DFT results

formula	space group	system	experiment	functional	remark	result
SrSe2	C2/c	Br substituting for Se, 1 in 16	-	HSE06 hybrid DFT	-	theoretical widest gap near the Fermi level 0.945 eV; theoretical gap between filled and empty levels 0.000 eV
orthorhombic Al3AsGa5Sb7	Pmm2	neutral gallium-on-aluminum antisite (site 3 of 3), supercell size: 32 atoms	-	HSE06 hybrid DFT	-	theoretical widest gap near the Fermi level 0.931 eV; theoretical gap between filled and empty levels 0.931 eV
orthorhombic copper germanate	Pmma	magnesium atom occupying a copper lattice site, 25% Mg doping	undoped CuGeO3 (Pmma): optical gap 3.5 eV (roughly, at an unstated temperature, from the absorption edge)	HSE06+D3(BJ)	not the ground state	theoretical widest gap near the Fermi level 3.518 eV; theoretical gap between filled and empty levels 3.518 eV; net spin moment of the cell 3 μB; largest spin moment on one atom 0.780 μB
rhombohedral MoS4W	R3m	-	MoS4W (alloy, P63/mmc): band gap 1.4 eV (photoluminescence at ambient conditions)	r2SCAN meta-GGA	-	theoretical widest gap near the Fermi level 0.914 eV; theoretical gap between filled and empty levels 0.914 eV
orthorhombic CuMgO4Pd	Imma	zinc atom occupying a copper lattice site, sublattice concentration 1/4	-	HSE06 hybrid DFT	doubtful	theoretical widest gap near the Fermi level 1.794 eV; theoretical gap between filled and empty levels 1.794 eV; net spin moment of the cell 1 μB; largest spin moment on one atom 0.743 μB
ilmenite-type zinc metasilicate	-	tin atom occupying a silicon lattice site, 12.5% Sn doping	-	GGA-PBEsol	-	theoretical widest gap near the Fermi level 3.326 eV; theoretical gap between filled and empty levels 3.326 eV
rhombohedral BiFeO6SrTi	R3	fluorine atom occupying an oxygen lattice site (next to 1 Fe and 1 Ti), sublattice concentration 1/24	-	r2SCAN+rVV10	not the ground state	theoretical widest gap near the Fermi level 1.257 eV; theoretical gap between filled and empty levels 0.000 eV
tetragonal CdGeHgSe4	I-4	neutral vacancy on the mercury sublattice, supercell size: 35 atoms	-	HSE06 hybrid DFT	doubtful	theoretical widest gap near the Fermi level 1.071 eV